LDA gives MgAg<sub>2</sub>In (No. 225) a volume per atom of 17.5 A^3/atom.

MACE-MPA-0 (machine-learned potential) predicts that TaNbC2 (P-3m1) has a K<sub>0</sub> of 326 GPa.

PET-OMAD-S (machine-learned potential) gives CsKF<sub>2</sub> (No. 123) (remark: doubtful: the cell and its end members may not have kept one structure) an excess enthalpy over a mechanical mixture of Fm-3m CsF and Fm-3m KF of 48.17 meV/atom.

PBEsol gives beta1-NiZn (No. 123) (remark: without LO-TO splitting) a highest-frequency Γ mode without LO–TO splitting of 267 cm-1.

GW (G0W0@PBE) predicts that Li<sub>2</sub>CN<sub>2</sub> (No. 139) ([100]–[001] shear strain: +1.8%) (remark: doubtful: the step to a band edge, which was taken from another method's bands, may not hold here) has a computed band gap E<sub>g</sub> of 5.91 eV.

PET-MAD-S 1.6 (machine-learned potential) gives AgGaSn (No. 160) a volume per atom of 21.0 A^3/atom.

LDA gives B2 YZn (No. 221) (-3% axial strain in the [001] direction) an electronic DOS in a window of about ±0.2 eV centered on the Fermi energy of 1.141 states/eV per atom, a mean Fermi speed of 2.798 10⁵ m/s, a strain energy of 3.413 meV/atom and a uniaxial stress σ (positive in tension) of -1.752 GPa.

LDA gives ZnHg<sub>3</sub>Te<sub>4</sub> (No. 215) (remark: doubtful: it includes the strain energy of another functional's geometry) an excess enthalpy over a mechanical mixture of F-43m ZnTe and F-43m HgTe of 8.306 meV/atom.

PET-OMAD-S (machine-learned potential) predicts that IrPd (No. 123) has a transverse acoustic velocity v<sub>T</sub> in polycrystalline form of 2.698 km s⁻¹ and a Debye temperature derived from elastic moduli of 370.6 K.

MACE-MPA-0 (machine-learned potential) gives ZrHfN<sub>2</sub> (No. 187) a C<sub>44</sub> of 126.8 GPa, a Poisson's ratio (Voigt–Reuss–Hill average) of 0.248, a longitudinal sound velocity v<sub>l</sub> (polycrystalline) of 6.589 km s⁻¹, a transverse acoustic velocity v<sub>T</sub> in polycrystalline form of 3.812 km s⁻¹ and a Debye temperature derived from elastic moduli of 550.9 K.

PBEsol predicts that rock-salt HfN (-2.4% (110) biaxial strain) has an electronic DOS in a window of about ±0.2 eV centered on the Fermi energy of 0.287 states/eV per atom, a mean Fermi speed of 11.09 10⁵ m/s, a Drude plasma energy ħω_p averaged over directions of 9.428 eV, a directionally averaged resistivity–mean free path product of 6.433 10⁻¹⁶ Ω m², a strain energy of 22.85 meV/atom and a direction-averaged in-plane stress σ<sub>ip</sub> (positive for tension) of -14.15 GPa. Measurements on HfN (Fm-3m) find a plasma energy of 8.09 eV (film, 295 K, Drude-Lorentz fit to published optical spectra).

PET-MAD-S 1.6 (machine-learned potential) gives BeZnS<sub>2</sub> (No. 160) (+1.5% axial strain in the [0001] direction) a strain energy of 1.892 meV/atom and a uniaxial stress σ (positive in tension) of 2.386 GPa.

HSE06@PBE predicts that tetragonal MgH<sub>2</sub> has a computed minimum vertical band gap of 5.803 eV.

PBEsol gives Si<sub>2</sub>GeSn (No. 25) ((001) plane strained biaxially by +2.25%, remaining dimensions unchanged) a strain energy of 11.13 meV/atom and a direction-averaged in-plane stress σ<sub>ip</sub> (positive for tension) of 3.249 GPa.

r2SCAN+D3(BJ) predicts that BN (No. 187) has an electronic DOS in a window of about ±0.2 eV centered on the Fermi energy of 0.200 states/eV per atom, a mean Fermi speed of 9.200 10⁵ m/s and a relative energy vs. the sphalerite-type polymorph of 2721 meV/atom.

PET-OMAD-S (machine-learned potential) predicts that KLaS<sub>2</sub> (No. 166) (remark: without LO-TO splitting) has a highest-frequency Γ mode without LO–TO splitting of 226 cm-1.

PBEsol gives HfO<sub>2</sub> (No. 154) a lowest zone-center optical phonon frequency (negative if imaginary) of 24.28 cm-1.

LDA gives B2 MgLa (No. 221) (-1% axial strain in the [001] direction) a volume per atom of 28.7 A^3/atom. Experimentally, unstrained MgLa (Pm-3m) has a volume of 31.05 Å³/atom (diffraction).

PBEsol gives LiBGeO<sub>4</sub> (No. 82) (-0.8% (001) biaxial strain) (remark: doubtful) a m<sub>h</sub>* (harmonic average over directions) of 3.783 mₑ.

GFN1-xTB (tight binding) gives zinc-blende SiGe (F-43m) a m<sub>h</sub>* (harmonic average over directions) of 0.207 mₑ.

PBE gives In<sub>3</sub>W (No. 225) (remark: doubtful: it includes the strain energy of another functional's geometry) a ΔH<sub>mix</sub> from the Im-3m end members W and In of 948.6 meV/atom.

PBEsol predicts that wurtzite ZnO (-0.5% (0001) biaxial strain) has a C<sub>33</sub> of 226.0 GPa, a C<sub>44</sub> of 34.35 GPa, a strain energy of 0.628 meV/atom, a direction-averaged in-plane stress σ<sub>ip</sub> (positive for tension) of -1.032 GPa, a Poisson's ratio (Voigt–Reuss–Hill average) of 0.380 and a longitudinal sound velocity v<sub>l</sub> (polycrystalline) of 5.927 km s⁻¹. Measurements on unstrained ZnO (P63mc) find a C33 of 210.9 GPa (single crystal) and a C44 of 42.3 GPa (single crystal). Measurements on unstrained ZnO (hexagonal, point group 6mm, P63mc) find a longitudinal speed of sound of 6400 m/s (single crystal, extensional mode). Measurements on unstrained ZnO (wurtzite, P63mc) find a Poisson's ratio of 0.353 (single crystal, 298 K, Hill average from single-crystal constants, ultrasonic pulse).

PET-OMAD-S (machine-learned potential) predicts that chalcopyrite CdGeAs<sub>2</sub> (No. 122) has a volume per atom of 25.0 A^3/atom.

PBEsol gives NaTl-type LiAl (-2% axial strain in the [110] direction) a D<sub>calc</sub> of 1.807 g/cm3, a mean nearest-neighbor separation of 2.712 Å, a shortest Al–neighbor distance in the first coordination shell of 2.713 Å, a maximum first-shell Al–neighbour separation r<sub>max</sub> of 2.739 Å and a mean strain normal to the load axis of 0.420 %. When unstrained LiAl (δ, cubic, Fd-3m) is measured, the density is 1.725 g/cm³.